Within PBEsol, CeO (space group Fm-3m) is found to have a DOS near E_F (about ±0.4 eV) of 2.436 states/eV per atom.
Within r²SCAN, In substituting for Ge in CdGePAs (space group C2) (1 out of 10) is found to have a substitution energy of 0.18 eV.
Ba3Zn4Ge2 (space group C2/m) was studied in HSE06, where its DOS near E_F (about ±0.2 eV) equals 0.477 states/eV per atom.
Within GAM, the neutral Br self-interstitial in Rb2NaScBr6 (space group I4/m) (30-atom host supercell) is found to have a net spin magnetisation per cell of 1 μ_B and a maximum site-projected spin moment of 0.295 μ_B.
Ru substituting for In in phi-AgIn2 (space group I4/mcm) (25% Ru) was studied in WC, where its DOS near E_F (about ±0.4 eV) equals 0.556 states/eV per atom.
a (110)-oriented Zr8N3O2 surface (space group C2/m) (11.0 Å thick film) was studied in r²SCAN, where its average nearest-neighbor distance equals 2.214 angstrom, its film thickness t from the outermost nuclear positions equals 9.318 angstrom and its separation of the closest pair of atoms equals 2.139 angstrom.
Within r²SCAN, InGa2N3 (space group Pmn2_1) is found to have a calculated widest gap in the density of states around E_F of 0.905 eV and a calculated HOMO-LUMO gap of 0.905 eV.
Within PET-OMAD-S (machine-learned potential), a (110)-oriented Ti2V2Ir surface (space group I4/mmm) (8.6 Å thick film) is found to have a surface energy σ of 2.26 J m-2.
ordered Si3.5Ge1.5C2 (space group P1) was studied in PBEsol, where its DOS near E_F (about ±0.4 eV) equals 0.149 states/eV per atom.
Neutral interstitial Ar in ordered In0.5Al0.5P (space group P-4m2) (32-atom simulation cell, with respect to the elemental phases) was studied in PBEsol, where its formation enthalpy equals 4.48 eV.
Within HSE06, a (001)-oriented Ti2GeO6 surface (space group P4_2/mnm) (13.2 Å thick film) is found to have a calculated smallest direct gap of 3.072 eV.
Within optB88-vdW, Sr substituting for Lu in Lu3TlC (space group Pm-3m) (1 out of 24) is found to have a DOS near E_F (about ±0.4 eV) of 0.471 states/eV per atom.
a (001)-oriented Fe8Al2Si surface (space group C2/m) (15.8 Å thick film) was studied in PBEsol, where its DOS near E_F (about ±0.2 eV) equals 0.999 states/eV per atom, its spin polarisation of the electronic states near the Fermi level equals 16.94 % and its maximum site-projected spin moment equals 2.548 μ_B.
When Sb2S3 (Pnma) is measured, the band gap is 1.78 eV (direct). stibnite Sb2S3 (space group Pnma) was studied in evGW0@r²SCAN, where its calculated widest gap in the density of states around E_F equals 1.657 eV and its calculated HOMO-LUMO gap equals 1.657 eV.
CaMgGa3 (space group I-4m2) was studied in PBEsol, where its ΔE_f equals -0.40 eV atom⁻¹.
Cl substituting for Se (site 1 of 2) in Mo2SSe2Te (space group P3m1) (25% Cl-doped) was studied in r²SCAN+rVV10, where its lattice parameter a equals 3.322 angstrom, its lattice constant c equals 13.19 angstrom, its ⟨d⟩ from the doped site to its 3 NNs equals 2.593 angstrom and its relative variation of the volume per atom equals -0.318 %.
Within HSE06, a (311)-oriented film of NiSi2 (thickness ≈ 15 Å, Sn substituted for the outermost Si) is found to have a DOS near E_F (about ±0.2 eV) of 0.144 states/eV per atom.
Within r²SCAN, a (100)-oriented CaZn2AlSi surface (space group I-4m2) (4.0 Å thick film) is found to have a surface energy σ of 0.98 J m-2.
VWO4 (space group I41md) was studied in r²SCAN, where its DOS near E_F (about ±0.4 eV) equals 0.357 states/eV per atom.
Experimentally, RbMnF3 (Pm-3m) has a density of 4.31 g/cm³ and a = 4.24 Å. perovskite RbMnF3 was studied in PBEsol (remark: not the ground state), where its ρ equals 4.352 g/cm3, its average nearest-neighbor distance equals 2.287 angstrom, its lattice parameter a equals 4.223 angstrom and its mean Rb–neighbor distance (12 nearest neighbors) equals 2.986 angstrom.
Within r²SCAN, Pb2HgSnTe2Se2 (space group P2/m) is found to have a ΔE_f of -0.37 eV atom⁻¹.
Within LDA, Sb substituting for As (site 1 of 2) in Ga3NPAs (space group Cm) (1 in 6) (remark: doubtful: it includes the strain energy of another functional's geometry) is found to have a substitution energy of 0.97 eV.
Within HSE06, GaBNP (space group P3m1) is found to have a calculated band gap of 1.38 eV.
Within HISS, the (11-20) surface of MnSe (space group P63/mmc) (9.4 Å film) (remark: not the ground state) is found to have a total magnetic moment per atom of 2.50 μB per atom.
Within HSE06, Ta substituting for vanadium in Nb6VPd (space group I4/mmm) (1 out of 4) is found to have a substitution energy of -0.19 eV.
Ga substituting for Al (site 2 of 4) in ScHf3Al8 (space group Cm) (1 in 24) was studied in r²SCAN+SOC (remark: doubtful: it includes the strain energy of another functional's geometry), where its substitution energy equals 0.04 eV.
a (11-20)-oriented Mo4InGeC2 surface (space group P-6m2) (6.2 Å thick film) was studied in PET-OMat-S (machine-learned potential), where its surface energy σ equals 2.00 J m-2.
Within PBEsol, chalcopyrite BeGeN2 (remark: without LO-TO splitting) is found to have a highest optical phonon frequency at Γ of 761 cm-1.
Within PBEsol, Sr2Pd3AlSi4 (space group P-4m2) is found to have a DOS near E_F (about ±0.4 eV) of 0.369 states/eV per atom.
Within r²SCAN, a (100)-oriented Zr2PtGa2 surface (space group P4/mbm) (13.0 Å thick film) is found to have a DOS near E_F (about ±0.2 eV) of 0.606 states/eV per atom.
The neutral Hf self-interstitial in HfTe (space group P-6m2) (36-atom host supercell) was studied in HSE06, where its DOS near E_F (about ±0.4 eV) equals 0.245 states/eV per atom.
Cd2HgC3N6 (space group C2/m) was studied in PET-OMat-S (machine-learned potential), where its volume per atom equals 14.1 Å³/atom.